At the DFT-PBEsol level, Al<sub>4</sub>PAs<sub>3</sub> (space group Pmm2) ((001) biaxial strain, ε = +3%) shows a lattice constant a of 4.101 Å, a cell parameter along the b axis of 8.204 Å, a unit-cell parameter c of 5.438 Å, a calculated density of 3.300 g cm⁻³, a mean nearest-neighbour (NN) spacing of 2.441 Å and a min. As–1NN distance of 2.475 Å. At the DFT-PBEsol level, MgGeO<sub>2</sub> (space group Amm2) shows a lattice constant a of 3.005 Å, a cell parameter along the b axis of 3.088 Å, a unit-cell parameter c of 9.966 Å, a calculated density of 4.630 g cm⁻³, a mean nearest-neighbour (NN) spacing of 1.984 Å and a min. Ge–1NN distance of 1.967 Å. According to DFT-PBE, MnS (space group P6<sub>3</sub>/mmc) (-2.4% [0001] uniaxial strain) has a lattice constant a of 3.564 Å, a unit-cell parameter c of 5.788 Å, a calculated density of 4.538 g cm⁻³, a mean nearest-neighbour (NN) spacing of 2.516 Å, a min. Mn–1NN distance of 2.516 Å and a d<sub>max</sub> from Mn to its first coordination shell of 2.516 Å. Experiment gives unstrained MnS (α, Fm-3m) a density of 3.99 g/cm³ (pycnometry). At the DFT-PBEsol level, CuInC<sub>2</sub>O<sub>6</sub> (space group R-3) (at a pressure of 3 GPa) shows a lattice constant a of 4.765 Å, a unit-cell parameter c of 15.29 Å, a calculated density of 4.944 g cm⁻³, a mean nearest-neighbour (NN) spacing of 1.470 Å, a min. C–1NN distance of 1.296 Å and a d<sub>max</sub> from C to its first coordination shell of 1.296 Å. According to DFT-PBEsol, Mo2N (space group I41/amd) (+1.2% biaxial strain in the (001) plane) has a lattice constant a of 4.266 Å, a unit-cell parameter c of 7.858 Å, a calculated density of 9.561 g cm⁻³, a mean nearest-neighbour (NN) spacing of 2.063 Å, a min. Mo–1NN distance of 2.063 Å and a d<sub>max</sub> from Mo to its first coordination shell of 2.136 Å. As measured, unstrained Mo2N (I41/amd) has a = 4.2, c = 8 Å (diffraction). As measured, unstrained Mo2N (β, tetragonal, I41/amd) has a density of 9.3 g/cm³. At the DFT-PBE level, orthorhombic PdSi ((001) biaxial strain, ε = -0.75%) shows a lattice constant a of 5.575 Å, a cell parameter along the b axis of 3.434 Å, a unit-cell parameter c of 6.244 Å, a calculated density of 7.474 g cm⁻³, a mean nearest-neighbour (NN) spacing of 2.452 Å and a min. Si–1NN distance of 2.452 Å. In the lab, PdSi (Pnma) shows a = 5.599, b = 3.381, c = 6.133 Å (diffraction, on the paper's own axes). In the lab, unstrained PdSi (Pnma) shows a density of 7.69 g/cm³. According to DFT-PBE, RbSrLaTeO<sub>6</sub> (space group F-43m) (at a pressure of 3 GPa) has a lattice constant a of 8.552 Å, a calculated density of 5.689 g cm⁻³, a mean nearest-neighbour (NN) spacing of 2.201 Å, a min. Sr–1NN distance of 3.030 Å, a d<sub>max</sub> from Sr to its first coordination shell of 3.030 Å and a (V − V<sub>0</sub>)/V<sub>0</sub> of -2.454 %. At the DFT-PBEsol level, Fe<sub>9</sub>PtSn<sub>2</sub> (space group Cmmm) (+3.6% [100] uniaxial strain) shows a lattice constant a of 5.449 Å, a cell parameter along the b axis of 15.99 Å, a unit-cell parameter c of 3.601 Å, a calculated density of 9.898 g cm⁻³, a mean nearest-neighbour (NN) spacing of 2.610 Å and a min. Pt–1NN distance of 2.588 Å. According to DFT-PBE, ZrTiSi<sub>4</sub> (space group F222) has a lattice constant a of 4.967 Å, a cell parameter along the b axis of 8.492 Å, a unit-cell parameter c of 8.814 Å, a calculated density of 4.492 g cm⁻³, a mean nearest-neighbour (NN) spacing of 2.610 Å and a min. Si–1NN distance of 2.591 Å. At the DFT-PBE level, HfGe<sub>2</sub>NbO<sub>8</sub> (space group C222) (+1.2% [010] uniaxial strain) shows a lattice constant a of 5.486 Å, a cell parameter along the b axis of 10.32 Å, a unit-cell parameter c of 5.486 Å, a calculated density of 5.822 g cm⁻³, a mean nearest-neighbour (NN) spacing of 1.982 Å and a min. O–1NN distance of 1.960 Å. According to DFT-r2SCAN, kyanite (Al2SiO5) (space group P-1) (at 4.5 GPa) has a lattice constant a of 5.525 Å, a cell parameter along the b axis of 7.068 Å, a unit-cell parameter c of 7.796 Å, a calculated density of 3.754 g cm⁻³, a mean nearest-neighbour (NN) spacing of 1.711 Å and a min. Si–1NN distance of 1.618 Å. In the lab, Al2SiO5 (P-1) shows a = 7.126, b = 7.852, c = 5.572 Å (single crystal, single-crystal X-ray diffraction, on the paper's own axes). In the lab, Al2SiO5 (kyanite, P-1) at ambient pressure shows a density of 3.63 g/cm³ (specific gravity of mineral). At the PBE+U level, RbCoAsO4 (space group Pna21) shows a lattice constant a of 9.037 Å, a cell parameter along the b axis of 9.497 Å and a unit-cell parameter c of 5.724 Å.